First-principles data

BaLiSb (P63/mmc); HSE06; volume: 31.8 Å³ per atom; vs measured: volume 31.22 Å³/atom (293 K, diffraction)
Fe3NiO6 (P1); r2SCAN+U; volume: 9.9 Å³ per atom
BeMnTa (Amm2); r2SCAN; volume: 12.7 Å³ per atom
Cs2F5Sb (Cm); r2SCAN; volume: 21.3 Å³ per atom
Co2Li3O5 (P-1); r2SCAN+U; volume: 7.9 Å³ per atom
NaRhAs (P21/c); r2SCAN; volume: 18.6 Å³ per atom
Bi3TeSe2F3 (Cm); r2SCAN+rVV10; volume: 24.7 Å³ per atom
Cs2NiO2 (Immm), non-spin-polarized; r2SCAN+rVV10; volume: 18.6 Å³ per atom
F5NiZn (C2/c); r2SCAN+U; volume: 11.6 Å³ per atom
Au3MnSc2 (C2/m); r2SCAN; volume: 18.6 Å³ per atom
Na2Te7 (R-3); r2SCAN+rVV10; volume: 34.8 Å³ per atom
Nb2Co4AlSi (P4/mmm); r2SCAN; volume: 12.8 Å³ per atom